Simulation summary

compound & space group & system & functional & result & observed \\
\hline
MnP-type chromium phosphide & - & - & DFT (PBEsol) & mass density 5.874 g/cc; mean NN distance 2.284 Å; unit cell dimension a 5.281 Å; lattice parameter b 3.017 Å; c lattice constant 5.889 Å; mean bond length between the Cr site and its 6 nearest neighbours 2.334 Å & density 5.49 g/cm³ (X-ray), a = 5.36, b = 3.11, c = 6.02 Å (on the paper's own axes) \\
zinc-blende ZnS & - & under biaxial strain of +0.5% in the (001) plane & DFT (PBEsol) & mass density 4.199 g/cc; mean NN distance 2.322 Å; minimum first-shell coordination distance d_min of Zn 2.322 Å; longest Zn–neighbour distance in the first coordination sphere 2.322 Å; (001) out-of-plane strain -0.612 % & unstrained ZnS (F-43m): density 4080 kg/m³, or 4.08 g/cm³ (polycrystal, standard CVD) \\
Mo1 S9 W2 & No. 65 & - & r2SCAN meta-GGA & mass density 3.767 g/cc; mean NN distance 2.332 Å; unit cell dimension a 9.067 Å; lattice parameter b 15.70 Å; c lattice constant 4.659 Å; mean bond length between the S site and its 2 nearest neighbours 2.338 Å & - \\
lanthanum disilicide & No. 213 & - & r2SCAN meta-GGA & mass density 4.861 g/cc; mean NN distance 2.639 Å; unit cell dimension a 6.436 Å; mean bond length between the La site and its 8 nearest neighbours 3.233 Å & LaSi2 (β): density 5.1 g/cm³ (X-ray) \\